Calculated properties

LDA run on C3H5ClN2Se (P21/c) (remark: doubtful) finished: electron band mass = 2.54 m_0
r²SCAN run on cubic Cu₃AsSe₄ (P-43m, #215) finished: atomic volume = 21.5 Å³/atom
r²SCAN run on tetragonal ZnSn₂Se₃ (I4/mmm, #139) finished: atomic volume = 25.6 Å³/atom
HSE06 run on hcp Co (P6₃/mmc, #194), -0.8% uniaxial strain along [1-100] finished: calculated energy band gap = 0.00 eV; vs experiment: unstrained Co (P63/mmc): band gap 0 eV (a metal, no gap)
PBEsol run on Mn2Ga3 (P4/m), spins ferromagnetic finished: unit-cell parameter a = 6.029 angstrom, cell length c = 3.702 angstrom, density = 7.873 g cm⁻³, mean NN distance = 2.576 angstrom
rMS-RPBEl run on hexagonal NbAu₂ (P6/mmm, #191), +1% biaxial strain in the (0001) plane finished: atomic volume = 17.2 Å³/atom; vs experiment: unstrained NbAu2 (P6/mmm): volume 16.69 Å³/atom (diffraction)
r²SCAN run on monoclinic CdNb₂O₆ (C2/m, #12) finished: unit-cell parameter a = 9.996 angstrom, unit cell dimension b = 3.787 angstrom, cell length c = 7.058 angstrom, density = 5.427 g cm⁻³, mean NN distance = 1.904 angstrom, β (conventional cell) = 115.4 deg; vs experiment: CdNb2O6 (Pbcn): density 5.93 g/cm³ (single crystal, 290 K)
HISS run on triclinic C₁₂H₁₄Cl₂N₂O₈ (P-1, #2), at 1.5 GPa finished: calculated energy band gap = 5.25 eV